Calculated properties

Task: estimate the PET-OMAD-S (machine-learned potential) result for LaPdPb intermetallic (space group P6_3mc).
Answer: bulk modulus K 68 GPa

Q: What does DFT-LDA give for B2 CoGa (space group Pm-3m) (at 6 GPa) (remark: without LO-TO splitting)?
A: The ω_max(Γ) is 264 cm^-1.

Q: What does CAM-B3LYP give for AuCuGa2Se4 (gold copper gallium selenide) (space group I-4)?
A: The theoretical lowest direct band-gap energy E_dir is 3.349 eV.

Q: What does r2SCAN+D3(BJ) give for LaIBr2 (space group Cmc2_1) (remark: without LO-TO splitting)?
A: The ω_max(Γ) is 166 cm^-1.

Task: estimate the GGA-PBEsol result for anti-ReO3-type sodium nitride (remark: without LO-TO splitting).
Answer: ω_max(Γ) 382 cm^-1

Task: estimate the HSE result for indium bismuthide (space group P4/nmm) (+0.75% shear strain between [100] and [001]) (remark: without LO-TO splitting).
Answer: ω_max(Γ) 129 cm^-1

Q: What does HSE06+D3(BJ) give for Sb4Se4TeS (space group P2/m) (-1% biaxial strain in the (001) plane)?
A: The theoretical energy band gap is 0.2 eV.

Task: estimate the r²SCAN result for LaPt3Zn2 (space group P6/mmm).
Answer: bulk resistivity × MFP, c direction 8.773 10⁻¹⁶ Ω m²

Q: What does r²SCAN give for BeAg2SnTe2Se2 (space group C2)?
A: The mean atomic volume is 27 A^3/atom.

Q: What does WC give for antiperovskite Li3TeH?
A: The mean atomic volume is 15 A^3/atom.

Q: What does HSE give for Sr2SeTe (space group P4/mmm) (remark: doubtful: it includes the strain energy of another functional's geometry)?
A: The E_f is -2.1 eV atom⁻¹.

Task: estimate the PET-OMat-S (machine-learned potential) result for AgCu2Br4 (silver copper bromide) (space group I-4).
Answer: bulk modulus K 14 GPa

Task: estimate the r2SCAN0 result for CaHe2TiF6 (space group Fm-3m).
Answer: theoretical lowest direct band-gap energy E_dir 8.239 eV

Q: What does GGA-PBEsol give for AgCu2Sn2 (space group P-6m2)?
A: The theoretical energy band gap is 0.0 eV.

Task: estimate the PBE0 result for Cs2Rb2AuIBr2 (space group Cmmm).
Answer: theoretical energy band gap 4.7 eV

Q: What does r²SCAN give for Cu2CdPbS2Se2 (space group Fmm2)?
A: The mass per unit volume is 5.859 g/cm3, the average distance from each atom to its closest neighbor is 2.403 Å, the a is 8.128 Å, the b-axis lattice constant is 8.175 Å, the lattice parameter c is 11.41 Å and the average distance from the Pb site to its 4 nearest neighbors is 2.661 Å.

Q: What does GGA-PBEsol give for In2Al5P7 (indium aluminum phosphide) (space group I-4m2)?
A: The hole effective mass m_h* harmonically averaged over directions is 0.319 m_e, the Voigt–Reuss–Hill shear modulus is 41.01 GPa, the Hill-averaged Young's modulus is 105.3 GPa, the elastic modulus C11 is 145.0 GPa and the elastic modulus C12 is 36.83 GPa.

Q: What does PET-OMAD-S (machine-learned potential) give for silicon carbide (space group P3m1) (+1.5% biaxial strain in the (11-20) plane)?
A: The strain energy E_s is 7.549 meV atom⁻¹ and the half-trace of the in-plane stress tensor (compression negative) is 7.595 GPa.

Q: What does MACE-MPA-0 (machine-learned potential) give for SrCa2Ni3Si6 (space group C2/m)?
A: The mean atomic volume is 18 A^3/atom.

Q: What does BEEF-vdW give for CsTlCu2Br2Cl2 (space group C2)?
A: The mean atomic volume is 38 A^3/atom.

Task: estimate the GGA-PBEsol result for TiNi3 intermetallic (space group Pm-3m) (on the lattice of TiIr3).
Answer: maximum atom-resolved spin moment 0.000 μB

Task: estimate the HSE result for ordered Ta0.5Nb0.5Cr2 (space group F-43m) (on the lattice of HfNbCr4).
Answer: lowest zone-centre optic mode frequency (negative when imaginary) 157.1 cm^-1

Q: What does r²SCAN give for Ta2WMoAs4 (tantalum tungsten molybdenum arsenide) (space group Amm2)?
A: The DOS within ~0.2 eV of E_F is 0.397 states/eV per atom.

As measured, unstrained CaO (Fm-3m) has a highest zone-centre phonon of 295 cm⁻¹ (infrared dielectric response).
Q: What does PBEsol0 give for calcia (-1% biaxial strain in the (110) plane) (remark: without LO-TO splitting)?
A: The ω_max(Γ) is 319 cm^-1.